First-principles data

Formula; Symmetry; Method; Atomic volume [Å³ per atom]; experiment
KH (potassium hydride); Fm-3m; DFT (LDA); 20.5; volume = 23.15 Å³/atom (diffraction)